Q: What does DFT (r2SCAN) give for Z phase (CrTaN)?
A: The maximum local magnetic moment is 0.89 Bohr magnetons, the magnetisation μ_0M is 0.00 T, the modulus of the electron spin polarization P(E_F) is 0.00 % and the FM stabilisation energy against the most favourable competing order is -10 meV per magnetic atom.

Task: estimate the DFT (r2SCAN) result for FeSi-type RuSi.
Answer: mass per unit volume 8.24 g/cm³, formation energy with respect to competing phases -77 meV atom⁻¹ and cohesive energy (E_coh) 6.14 eV atom⁻¹
In experiments on it, the density is 8.25 g/cm³ (FeSi type).

Q: What does PBEsol+DMFT at 600 K with J = 0.41 eV and a fixed double counting give for cubic Fe2 Nb1 (Fd-3m, #227) (j: 0.41, double counting: fixed, bands: pbesol, kelvin: 600)?
A: The share of the density of states projected onto magnetic ions at the poorer gap edge in dynamical mean-field theory (0 if there is no gap or a wide band sets it) is 0.00 %.

Q: What does DFT (r2SCAN) give for the (3 2 0) facet of wurtzite-derived BeSiN2 (remark: may be polar)?
A: The γ_surf is 2.8 J m-2.

Task: estimate the DFT (r2SCAN) result for Ge2TaO6 (R-3).
Answer: atomic volume 12 Å^3/atom

Q: What does r2SCAN+U give for rhombohedral Mn1 O5 V4 (R-3m, #166)?
A: The atomic volume is 10 Å^3/atom.

Task: estimate the DFT (r2SCAN) result for tetragonal Ca1 Co2 P2 (I4/mmm, #139).
Answer: maximum local magnetic moment 0.74 Bohr magnetons, magnetisation μ_0M 0.23 T, modulus of the electron spin polarization P(E_F) 21 % and FM stabilisation energy against the most favourable competing order 4 meV per magnetic atom
Experiment gives it an ordered moment of 0.32 μB (for Co, by neutron diffraction, on a powder).

Q: What does DFT (r2SCAN) give for monoclinic Cr1 Cu2 Mg2 Na1 O16 V4 (C2/m, #12)?
A: The computed minimum direct band gap is 0.94 eV.